DFT results

Experimentally, CuFeO2 (delafossite, R-3m) has a bulk modulus of 156 GPa (powder, 3rd-order Birch-Murnaghan fit, high-pressure XRD). With r2SCAN+U, we obtain for copper(I) ferrite (#29) a K0 of 61 GPa.
With DFT (r2SCAN), we obtain for PbTi8HfSi2C6 (#164) a K0 of 175 GPa.
With DFT (r2SCAN), we obtain for LiMgNi2Ti8N12 (C2/m) a K0 of 215 GPa.
Measurements on Bi2Se3 (R-3m) find a bulk modulus of 32.9 GPa (powder, equation-of-state fit). Calculations on bismuth triselenide (#227) with r2SCAN+rVV10 yield a K0 of 9 GPa.
Calculations on BeCa2O3 (#63) with DFT (r2SCAN) yield a K0 of 121 GPa.
In experiments on ZnSnP2 (chalcopyrite, I-42d), the bulk modulus is 69.4 GPa (298 K). With DFT (r2SCAN), we obtain for zinc tin diphosphide (#33) a K0 of 73 GPa.
With r2SCAN+U, we obtain for V2TiO4 (#74) a K0 of 166 GPa.
Calculations on MnFe3ScIn3O12 (Pmma) with r2SCAN+U+rVV10 yield a K0 of 192 GPa.
Calculations on MoV2O8 (#31) (non-spin-polarized) with r2SCAN+rVV10 yield a K0 of 91 GPa.
With DFT (r2SCAN), we obtain for AlIr6MnB (#216) a K0 of 280 GPa.
Calculations on LiAl(SO3)2·10H2O (#1) with r2SCAN+rVV10 yield a K0 of 32 GPa.
Calculations on Ti3V2O8 (P42/nnm) with r2SCAN+U yield a K0 of 150 GPa.
With DFT (r2SCAN), we obtain for Ba3B2Se6 (#167) a K0 of 29 GPa.
Calculations on Ag4TaSb3O12 (R3m) with DFT (r2SCAN) yield a K0 of 148 GPa.
With r2SCAN+U, we obtain for ReFeAcSrO6 (#123) a K0 of 178 GPa.
Calculations on Al2MnCrTi4 (#115) with DFT (r2SCAN) yield a K0 of 105 GPa.
With r2SCAN+U, we obtain for MgCu3Si4O12 (#26) a K0 of 45 GPa.
Calculations on ZrTiCr2Ge2 (Pmc21) with DFT (r2SCAN) yield a K0 of 118 GPa.
Calculations on Cu3MnScHfO6 (P6322) with r2SCAN+U yield a K0 of 139 GPa.
Calculations on Ru2BaO5 (#65) with DFT (r2SCAN) yield a K0 of 183 GPa.
With r2SCAN+rVV10, we obtain for Cr3OsO6F2 (P21212) a K0 of 204 GPa.
With DFT (r2SCAN), we obtain for GaMn2 (#194) a K0 of 80 GPa.
With r2SCAN+U, we obtain for Ba2LaWO6 (P21/c) a K0 of 127 GPa.
With DFT (r2SCAN), we obtain for NiCo4Mn4 (#164) a K0 of 138 GPa.
With DFT (r2SCAN), we obtain for MnBe4Al (P-6m2) a K0 of 118 GPa.
With DFT (r2SCAN), we obtain for Bi3PbPt4HfY3 (#23) a K0 of 103 GPa.
Calculations on Y2SbTeCl (#160) with r2SCAN+rVV10 yield a K0 of 33 GPa.
With DFT (r2SCAN), we obtain for Nb2Y2O7 pyrochlore a K0 of 190 GPa.
Calculations on Bi7CoO18B4 (#1) with r2SCAN+rVV10 yield a K0 of 40 GPa.
With DFT (r2SCAN), we obtain for L12 ZrPt3 (Pm-3m) a K0 of 242 GPa.
With DFT (r2SCAN), we obtain for Ti6CN3 (#11) a K0 of 214 GPa.
With DFT (r2SCAN), we obtain for AlMn6Ti4Ge (#38) a K0 of 81 GPa.